Calculated properties

Formula  Symmetry  Case  experiment  Theory  V/N [Å3/atom]
TiCo2Al  No. 123  -  -  r²SCAN  12.1
AlB2P3  P3m1  -  -  PET-OMAD-S (machine-learned potential)  14.2
Al3N2As  No. 156  -  -  PET-MAD-S 1.6 (machine-learned potential)  13.6
Cu4MgPb  P-6m2  at 10 GPa  -  EAM (force field)  15.4
Ba2NiWO6  Fm-3m  -  volume = 13.12 Å³/atom (diffraction)  r²SCAN  13.2
monoclinic silver carbonate  -  -  volume = 12.57 Å³/atom (diffraction)  vdW-DF-C09  12.0
rock-salt titanium carbide  No. 225  under an applied pressure of 7.5 GPa  TiC (Fm-3m) at ambient pressure: volume = 10.13 Å³/atom (diffraction)  PBE  9.9
GaIn5N6  No. 156  (11-20) plane strained biaxially by +1.5%  -  PET-MAD-S 1.6 (machine-learned potential)  15.1